First-principles data

| Formula | Space group | Case | Functional | Cell volume per atom [Å^3/atom] | experimental value |
|---|---|---|---|---|---|
| Pt5 Zn3 | Cmmm, orthorhombic | +2% axial strain in the [001] direction | MACE-MPA-0 (machine-learned potential) | 14.9 | - |
| Bi2WO6 (bismuth tungstate) | Aea2, orthorhombic | -4.5% (001) biaxial strain | GGA-PBEsol | 12.9 | unstrained Bi2WO6 (Pca21): volume 13.53 Å³/atom (296 K, diffraction) |
| Al6 Ir1 Ni4 Ru1 | I4mm, tetragonal | - | HSEsol | 12.1 | - |
| Ba3 O24 Sr5 Ti8 | P4/mmm, tetragonal | +1.5% (110) biaxial strain | PET-OMat-S+D3(BJ) (machine-learned potential) | 12.6 | - |
| Cr2Co2C | R-3m | - | MACE-MPA-0 (machine-learned potential) | 10.2 | - |
| Ni7 Rh1 | Fm-3m, cubic | -2.4% (001) biaxial strain | GGA-PBEsol | 10.7 | - |
| C2H6N10S2 | P-1, triclinic | - | r²SCAN+D3(BJ)-ATM | 10.5 | - |
| Mn1 Ta5 | Cmmm, orthorhombic | -1.5% (001) biaxial strain | SevenNet-l3i5 (machine-learned potential) | 17.1 | - |